Computed values

[DFT-LDA] Ba1 Cd3 F8 (space group Pm3̄m) (remark: doubtful): hole mass (harmonic mean over directions) = 2.338 m_e
[DFT (PBEsol)] α-Ta2C (space group P-3m1), -2.4% biaxial strain in the (0001) plane: lowest optical phonon at the zone centre (negative if imaginary) = 132.4 cm⁻¹, resistivity from phonons at 300 K (in the basal plane) = 13.98 μΩ cm, resistivity from phonons at 300 K (along c) = 13.19 μΩ cm, electron-phonon coupling constant λ = 0.173, electrons' mean free path at 300 K = 19.00 nm [experiment: unstrained Ta2C (P-3m1): resistivity = 49 μΩ cm (293 K)]
[GFN1-xTB (tight binding)] C1 N3 Ti3 V1 (space group P4mm): volume = 9 Å³/atom
[DFT (PBEsol)] C15 ZrMo₂ (space group Fd3̄m) (remark: without LO-TO splitting): highest zone-center phonon = 334 cm-1
[DFT (PBEsol)] Ge4 Ti2 W1 Zr1 (space group I4̄m2): volume = 17 Å³/atom
[DFT (PBEsol)] As3 Ga1 In2 (space group I4̄m2): shear modulus (Hill average) = 30.04 GPa, Young's modulus (Hill average) = 77.10 GPa, elastic constant C11 = 104.3 GPa, elastic constant C12 = 26.80 GPa, elastic constant C13 = 45.95 GPa, elastic constant C33 = 87.37 GPa
[DFT-LDA] Al2 Co1 Ni1 (space group P4/mmm) (remark: doubtful: it includes the strain energy of another functional's geometry): energy of mixing from NiAl and CoAl in the Pm-3m structure = 21.12 meV/atom
[MS2] BeNi (space group Pm-3m): volume = 9 Å³/atom
[DFT (r2SCAN)] Hf2Ni (space group I4/mcm): volume = 18 Å³/atom [experiment: volume = 17.95 Å³/atom (diffraction)]
[PET-OMAD-S (machine-learned potential)] LuPd2Sn (space group Fm-3m): volume = 18 Å³/atom [experiment: volume = 18.34 Å³/atom (diffraction)]
[PBEsol+D3] LiMgAs (space group F-43m): electron effective mass = 0.28 m_e
[DFT (PBEsol)] RuIr (space group P-6m2) (remark: doubtful): mean Fermi velocity = 5.544 10⁵ m/s
[DFT (r2SCAN)] gamma titanium aluminide: density of states within about 0.2 eV of the Fermi level = 0.782 states/eV per atom, mean Fermi velocity = 4.138 10⁵ m/s, Drude plasma energy (mean over directions) = 4.988 eV, Drude plasma energy (in the basal plane) = 5.174 eV, Drude plasma energy (along c) = 4.593 eV, resistivity times mean free path, ρλ (mean over directions) = 9.148 10⁻¹⁶ Ω m²
[DFT (PBE)] Cd1 Pb1 Se2 (space group P4̄m2): hole mass (harmonic mean over directions) = 0.683 m_e
[DFT (PBE)] dolomite CaMgC2O6 (space group R-3), at 4 GPa: volume = 11 Å³/atom [experiment: CaMgC2O6 (R-3) at ambient pressure: volume = 10.69 Å³/atom (diffraction)]
[DFT (PBEsol)] In1 N2 Sc1 (space group P4̄m2), biaxial ε_∥ = +1%, (001) plane: longitudinal speed of sound in a polycrystal = 6.112 km/s, transverse speed of sound in a polycrystal = 2.901 km/s, elastic Debye temperature = 395.6 K
[DFT (PBEsol)] zinc germanium nitride (space group R3̄m), biaxial ε_∥ = -1%, (0001) plane: shear modulus (Hill average) = 109.1 GPa, Young's modulus (Hill average) = 283.0 GPa, elastic constant C11 = 481.9 GPa, elastic constant C12 = 140.1 GPa, elastic constant C13 = 102.2 GPa
[DFT (PBEsol)] C2 Pt1 Rb2 (space group P3̄m1), biaxial ε_∥ = -1.5%, (0001) plane: electron effective mass = 0.28 m_e
[DFT (PBEsol)] ZnCd3S4 (space group P-43m): bulk modulus = 65 GPa
[AM05] Rb (space group Im-3m): volume = 91 Å³/atom [experiment: volume = 88.70 Å³/atom (90 K, diffraction)]
[DFT (PBEsol)] cadmium telluride, under uniaxial strain of +3% in the [001] direction: calculated smallest direct gap = 0.552 eV [experiment: unstrained CdTe (zinc blende, F-43m): band gap = 1.5 eV]
[DFT (PBEsol)] tantalum phosphide (space group I4₁md): volume = 15 Å³/atom
[DFT (PBE)] C1 N1 Na1 O1 (space group R3m): hole mass (harmonic mean over directions) = 2.628 m_e
[DFT (PBE)] rocksalt rubidium iodide (space group Fm3̄m): shear modulus (Hill average) = 4.84 GPa, Young's modulus (Hill average) = 12.39 GPa, elastic constant C11 = 21.87 GPa, elastic constant C12 = 3.20 GPa, elastic constant C44 = 3.01 GPa, Poisson's ratio (Hill average) = 0.281 [experiment: shear modulus = 4.99 GPa (rock salt, 295 K, Hill average of measured single-crystal constants, ultrasonic pulse), Young's modulus = 13.04 GPa (NaCl structure, polycrystal, 298 K, Voigt-Reuss-Hill average of single-crystal constants, from single-crystal elastic constants), C11 = 25.85 GPa (rock salt, single crystal), C12 = 3.7 GPa (NaCl structure, single crystal, 298 K, adiabatic, ultrasonic), C44 = 2.78 GPa (cubic, single crystal, 300 K), Poisson's ratio = 0.303 (rock salt, 298 K, Hill average of measured single-crystal constants, ultrasonic pulse)]